Task: estimate the PET-OMat-S (machine-learned potential) result for CoRu2O4 in Fd-3m.
Answer: volume 11.2 Å³/atom

When unstrained TiS2 (P-3m1) is measured, the volume is 19.14 Å³/atom (diffraction).
Task: estimate the r2SCAN+rVV10 result for titanium disulfide (TiS2) in P-3m1, #164 (+2% biaxial strain in the (0001) plane).
Answer: volume 19.8 Å³/atom

Experimentally, SrSe (Fm-3m) has a volume of 30.23 Å³/atom (diffraction).
Q: What does WC give for rock-salt SrSe in Fm-3m?
A: The volume is 29.9 Å³/atom.

As measured, Ca2GeO4 (Pnma) at ambient pressure has a volume of 14.46 Å³/atom (295 K, diffraction).
Q: What does PET-MAD-S 1.6 (machine-learned potential) give for K2NiF4-type Ca2GeO4 in I4/mmm (at 10 GPa)?
A: The volume is 11.0 Å³/atom.

Experimentally, LuTaO4 (P2/c) has a volume of 11.92 Å³/atom (diffraction).
Q: What does MACE-MPA-0 (machine-learned potential) give for lutetium tantalate (LuTaO4) in Cmmm, #65?
A: The volume is 13.0 Å³/atom.

Q: What does GGA-PBEsol give for Zn4S2SeTe in P3m1 (+3% uniaxial strain along [0001])?
A: The volume is 22.4 Å³/atom.

Task: estimate the PBE+U result for MnVO3F2 in P21/m, #11.
Answer: volume 13.9 Å³/atom

As measured, Sn (Fd-3m) has a volume of 34.19 Å³/atom (diffraction).
Task: estimate the BLYP result for gray tin (tin).
Answer: volume 40.0 Å³/atom

Task: estimate the PBE+U result for NaMn2SnF9 in C2/c, #15.
Answer: volume 14.0 Å³/atom

Q: What does PBE+D3(BJ) give for Ga2SbBi in P4mm, #99 (at 6 GPa)?
A: The volume is 22.2 Å³/atom.

Task: estimate the r²SCAN result for ordered CoGe0.5Si0.5 in P21/c, #14.
Answer: volume 12.1 Å³/atom

Task: estimate the CHGNet 0.3.0 (machine-learned potential) result for Cd2TeSe in P-4m2 (-4.5% biaxial strain in the (001) plane).
Answer: volume 32.4 Å³/atom

Q: What does rev-vdW-DF2 give for Al7As4Sb3 in R3m, #160 (-4.5% biaxial strain in the (0001) plane)?
A: The volume is 24.6 Å³/atom.

Task: estimate the r²SCAN result for WTiO4 in Pmn21 (+1% biaxial strain in the (001) plane).
Answer: volume 10.9 Å³/atom

Q: What does revPBE give for Zr3Sc in Pm-3m, #221?
A: The volume is 23.8 Å³/atom.

As measured, MgAg (Pm-3m) has a volume of 16.85 Å³/atom (diffraction).
Q: What does PBE+SOC give for B2 MgAg in Pm-3m?
A: The volume is 18.7 Å³/atom.